TaMoS2Se2 (space group No. 156), niobium substitutional on molybdenum, substituted fraction x = 1/4 by DFT-LDA → DOS near EF (about ±0.4 eV) 0.478 states/eV per atom
ZrPtGe (space group F-43m), Ag substituting for Pt, 1 in 8 by vdW-DF-C09 (remark: doubtful) → total spin moment ms of the cell 0.234 μB, largest local magnetic moment (spin contribution) 0.017 μB
Mg2Cd (space group Cmcm) by DFT (PBE) (remark: doubtful) → DOS near EF (about ±0.4 eV) 0.307 states/eV per atom
HfZr3O8 (space group No. 25), neutral oxygen vacancy (site 1 of 6), calculated in a cell of 24 atoms by HSE06@PBE → computed width of the largest electronic gap close to EF 3.430 eV, computed energy of the lowest unoccupied state relative to the highest occupied state 1.853 eV
InAl2N3 (space group No. 156), neutral aluminum vacancy (site 4 of 4), calculated in a cell of 48 atoms by DFT (PBEsol) (remark: doubtful: the moment doesn't fit the electron count, so bands are partly filled on this k-mesh) → total spin moment ms of the cell 2.004 μB, largest local magnetic moment (spin contribution) 0.383 μB
Sc2AlGa3 (space group No. 166) by DFT-LDA (remark: doubtful: it includes the strain energy of another functional's geometry) → ΔEf -0.58 eV/atom
Fe (space group No. 225) by DFT (PBEsol) (remark: doubtful) → volume per atom 9.8 Å3/atom [measured: Fe (Im-3m): volume = 11.64 Å³/atom (10 K, diffraction)]
CrF2 (space group No. 14), (010) surface plane, 11.6 Å thick by SCAN → total magnetic moment per atom 1.33 μB/atom
ZrTa2C3 (space group No. 164), neutral tantalum-on-zirconium antisite defect, 24-site supercell, all Δμ = 0 relative to the elemental phases by r2SCAN+rVV10 (remark: doubtful: it includes the strain energy of another functional's geometry) → E_form 0.88 eV
Al2AsP (space group No. 156), (11-20) surface plane, 5.9 Å thick by DFT (PBE) → ionization potential 5.69 eV
InGaSe2 (space group No. 160), isolated sheet, 2-layer by PBE+D3 (remark: doubtful) → conduction band minimum below the vacuum level 4.38 eV
NaPd3O4 (space group No. 223), neutral sodium-on-palladium antisite defect, calculated in a cell of 32 atoms by r2SCAN meta-GGA (remark: doubtful) → DOS near EF (about ±0.4 eV) 0.506 states/eV per atom
LaCuSbO (space group No. 129) by DFT (PBE) → length of lattice vector a 4.087 angstrom, unit-cell edge length c 9.992 angstrom, volumetric mass density 6.769 g cm⁻³, mean nearest-neighbour (NN) spacing 2.511 angstrom, minimum interatomic distance 2.380 angstrom
TiSn2SSe5 (space group No. 156), antimony substitutional on selenium (site 5 of 5), substituted fraction x = 1/20 by PBE+D3(BJ) → length of lattice vector a 3.692 angstrom, unit-cell edge length c 18.08 angstrom, mean dopant-site bond length (CN = 3) 3.007 angstrom, ΔV_atom/V_atom 0.269 %
In2GaAl3P3As3 (space group No. 8), (010) surface plane, 12.1 Å thick by WC (remark: doubtful: it includes the strain energy of another functional's geometry) → surface energy γ 0.80 J/m2
Ru3IrO8 (space group P2/m) by DFT (PBEsol) → ΔEf -1.08 eV/atom
PtS2 (space group No. 164), isolated sheet, 2-layer by r2SCAN meta-GGA → ionization potential 5.76 eV
Ca2BiNbO6 (space group No. 38), tantalum substitutional on niobium, substituted fraction x = 1/4 by r2SCAN meta-GGA → length of lattice vector a 7.421 angstrom, length of lattice vector b 5.959 angstrom, unit-cell edge length c 9.507 angstrom, mean dopant-site bond length (CN = 4) 1.848 angstrom, ΔV_atom/V_atom 0.042 %
GaAl5P6 (space group No. 21), neutral phosphorus interstitial, calculated in a cell of 24 atoms by DFT (PBE) → computed energy of the lowest unoccupied state relative to the highest occupied state 0.000 eV
PdAu (space group No. 166), (11-20) surface plane, 9.8 Å thick by PET-OMAD-S (machine-learned potential) → surface energy γ 1.59 J/m2
TiGeSi (space group No. 43), (100) surface plane, 6.2 Å thick by DFT (PBE) → mean nearest-neighbour (NN) spacing 2.529 angstrom, film thickness measured between the outermost atomic centers 5.237 angstrom, minimum interatomic distance 2.483 angstrom
SnSe2 (space group No. 180), (11-20) surface plane, 10.0 Å thick by r2SCAN+D3(BJ) → electron work function 5.30 eV [measured: SnSe2 (1T (CdI2-type), P-3m1): work function = 5.35 eV (film, (001) face, UPS)]
Zr2W2C3 (space group No. 160), iron substitutional on tungsten (site 1 of 2), substituted fraction x = 1/8 by WC (remark: doubtful: it includes the strain energy of another functional's geometry) → substitution energy 1.10 eV
B19 MgCd, (110) surface plane, 5.5 Å thick by r2SCAN meta-GGA (remark: doubtful: it includes the strain energy of another functional's geometry) → surface energy γ 0.56 J/m2